First-principles data

At the r2SCAN meta-GGA level, Li3Au8 (space group C2/m) shows an electronic DOS in a window of about ±0.4 eV centered on the Fermi energy of 0.245 states/eV per atom.
At the optB86b-vdW level, Hf4VS8Te2 (space group P3m1) shows an electronic DOS in a window of about ±0.4 eV centered on the Fermi energy of 0.329 states/eV per atom, a spin polarisation of the electronic states near the Fermi level of 39.89 % and a largest single-site spin moment (m_max) of 1.340 μB.
At the HSE06 hybrid DFT level, AuRuNiSi3 (space group Pm) shows an electronic DOS in a window of about ±0.4 eV centered on the Fermi energy of 0.236 states/eV per atom.
At the r2SCAN meta-GGA level, Au2Sn3Pb (space group P42/mcm) (remark: doubtful: the k-mesh, or the interpolation on it, may be too coarse) shows an electronic DOS in a window of about ±0.4 eV centered on the Fermi energy of 0.541 states/eV per atom.
At the r2SCAN meta-GGA level, PtPd3Ni4 (space group Cm) (ferromagnetic order) shows an electronic DOS in a window of about ±0.4 eV centered on the Fermi energy of 0.834 states/eV per atom, a spin polarisation of the electronic states near the Fermi level of -61.31 % and a largest single-site spin moment (m_max) of 0.969 μB.
At the HSE06 hybrid DFT level, Ge3Bi2Te6 (space group R3m) (pressure: 4 GPa) shows an electronic DOS in a window of about ±0.4 eV centered on the Fermi energy of 0.193 states/eV per atom.
At the DFT (PBEsol) level, Ag2Fe2TiSe6 (space group P-31m) shows an electronic DOS in a window of about ±0.4 eV centered on the Fermi energy of 0.599 states/eV per atom, a spin polarisation of the electronic states near the Fermi level of -47.23 % and a largest single-site spin moment (m_max) of 0.781 μB.
According to rev-vdW-DF2, ordered SnSe0.25S0.75Te (space group Cm) has an electronic DOS in a window of about ±0.4 eV centered on the Fermi energy of 0.368 states/eV per atom.
According to AM05, ordered YHf1.5Ti0.5Rh3 (space group I4mm) has an electronic DOS in a window of about ±0.4 eV centered on the Fermi energy of 0.776 states/eV per atom.
At the r2SCAN meta-GGA level, Hf2TaTiCr8 (space group P-4m2) shows an electronic DOS in a window of about ±0.4 eV centered on the Fermi energy of 0.563 states/eV per atom, a Hill shear modulus of 83.71 GPa, an aggregate Young's modulus Y (VRH) of 222.6 GPa, an elastic stiffness coefficient c11 of 334.8 GPa, an elastic stiffness coefficient c12 of 149.1 GPa and an elastic stiffness coefficient c13 of 170.4 GPa.
At the DFT (PBEsol) level, NbPtAg3Pd (space group C2/m) shows an electronic DOS in a window of about ±0.4 eV centered on the Fermi energy of 0.667 states/eV per atom and an energy per atom referenced to the Pm atomic arrangement of 10.44 meV atom⁻¹.
According to r2SCAN meta-GGA, Ti2Co4CuRh (space group P4/mmm) (pressure: 2.5 GPa) (remark: doubtful) has an electronic DOS in a window of about ±0.4 eV centered on the Fermi energy of 0.493 states/eV per atom, a spin polarisation of the electronic states near the Fermi level of -74.76 % and a largest single-site spin moment (m_max) of 1.780 μB.
According to HSE06 hybrid DFT, AgPdAu2In (space group P3m1) has an electronic DOS in a window of about ±0.4 eV centered on the Fermi energy of 0.273 states/eV per atom.
According to DFT (PBEsol), Cs2Li4ReO6 (space group P-3m1) (cell parameters taken from Cs2Li4UO6) has an electronic DOS in a window of about ±0.4 eV centered on the Fermi energy of 0.348 states/eV per atom and a spin polarisation of the electronic states near the Fermi level of 56.28 %.
Experiment gives MgV2O4 (tetragonally distorted spinel, I-4m2) an ordered moment of 0.47 μB (for V, neutron diffraction). According to r2SCAN meta-GGA, MgV2O4 (space group Cmcm) has an electronic DOS in a window of about ±0.4 eV centered on the Fermi energy of 0.557 states/eV per atom, a spin polarisation of the electronic states near the Fermi level of 95.65 % and a largest single-site spin moment (m_max) of 1.861 μB.
At the MS-B86bl level, Au6Sn5 (space group C2/c) shows an electronic DOS in a window of about ±0.4 eV centered on the Fermi energy of 0.362 states/eV per atom.
According to DFT-LDA, ReNb2WSe8 (space group Pmm2) has an electronic DOS in a window of about ±0.4 eV centered on the Fermi energy of 0.300 states/eV per atom.
According to HSE06 hybrid DFT, La12PdAuIn4 (space group P-62m) (-0.75% equibiaxial strain in (0001)) has an electronic DOS in a window of about ±0.4 eV centered on the Fermi energy of 0.994 states/eV per atom, an energy difference ΔE with respect to the unstrained lattice of 0.474 meV atom⁻¹ and an average in-plane stress (tensile positive) of -0.433 GPa.
According to r2SCAN meta-GGA, La2Cu2O5 (space group Pbam) (+2.4% (001) biaxial strain, out-of-plane dimension fixed) has an electronic DOS in a window of about ±0.4 eV centered on the Fermi energy of 0.242 states/eV per atom, an energy difference ΔE with respect to the unstrained lattice of 12.51 meV atom⁻¹ and an average in-plane stress (tensile positive) of 6.304 GPa.
At the TASK level, Ag8In3Sn (space group R3m) (uniaxially strained by +2% along [0001]) shows an electronic DOS in a window of about ±0.4 eV centered on the Fermi energy of 0.318 states/eV per atom.
At the AM05 level, Y8Te3 (space group R-3m) shows an electronic DOS in a window of about ±0.4 eV centered on the Fermi energy of 1.182 states/eV per atom.
According to LAK, La3YSc2O6 (space group C2/m) (+1% uniaxial strain along [001]) has an electronic DOS in a window of about ±0.4 eV centered on the Fermi energy of 0.323 states/eV per atom.
According to optB88-vdW, Ti3Ag3Au (space group Cmcm) (ordered, space group Cmcm, 56% unlike pairs) has an electronic DOS in a window of about ±0.4 eV centered on the Fermi energy of 0.677 states/eV per atom, a spin polarisation of the electronic states near the Fermi level of 9.32 % and a largest single-site spin moment (m_max) of 0.404 μB.
According to DFT (PBEsol), Sr4Ru2CoNiSi4 (space group C2) has an electronic DOS in a window of about ±0.4 eV centered on the Fermi energy of 0.646 states/eV per atom and an energy per atom referenced to the I-42m atomic arrangement of 4.759 meV atom⁻¹.
According to HSE06 hybrid DFT, Mn2Ni3AlS8 (space group R-3m) has an electronic DOS in a window of about ±0.4 eV centered on the Fermi energy of 0.295 states/eV per atom, a spin polarisation of the electronic states near the Fermi level of -64.31 % and a largest single-site spin moment (m_max) of 4.351 μB.
At the rVV10 level, Pd3TaTeSe7 (space group Pm) (uniaxially strained by +2.4% along [001], zero transverse strain) shows an electronic DOS in a window of about ±0.4 eV centered on the Fermi energy of 0.430 states/eV per atom, an energy difference ΔE with respect to the unstrained lattice of 2.937 meV atom⁻¹ and a uniaxial normal stress (compression negative) of 1.769 GPa.
According to vdW-DF-C09, ordered ScAs0.125P0.375Sb0.5 (space group I4/mmm) has an electronic DOS in a window of about ±0.4 eV centered on the Fermi energy of 0.165 states/eV per atom.
According to DFT (PBEsol), La4CuO7 (space group C2/m) (pressure: 20 GPa) has an electronic DOS in a window of about ±0.4 eV centered on the Fermi energy of 0.056 states/eV per atom.
At the DFT-LDA level, Pd3Fe7 (space group C2/m) (non-spin-polarized) shows an electronic DOS in a window of about ±0.4 eV centered on the Fermi energy of 1.903 states/eV per atom.
At the HSE06 hybrid DFT level, Nb6Cr5Ni (space group Immm) (-3.6% uniaxial strain along [001]) shows an electronic DOS in a window of about ±0.4 eV centered on the Fermi energy of 0.634 states/eV per atom, an energy difference ΔE with respect to the unstrained lattice of 8.630 meV atom⁻¹ and a uniaxial normal stress (compression negative) of -5.608 GPa.
At the r2SCAN meta-GGA level, CoCu6Al7 (space group P2/m) (+1.5% biaxial strain in the (001) plane) (remark: doubtful: the k-mesh, or the interpolation on it, may be too coarse) shows an electronic DOS in a window of about ±0.4 eV centered on the Fermi energy of 0.249 states/eV per atom.
According to BEEF-vdW, Ru7Ge4 (space group Imm2) has an electronic DOS in a window of about ±0.4 eV centered on the Fermi energy of 0.877 states/eV per atom.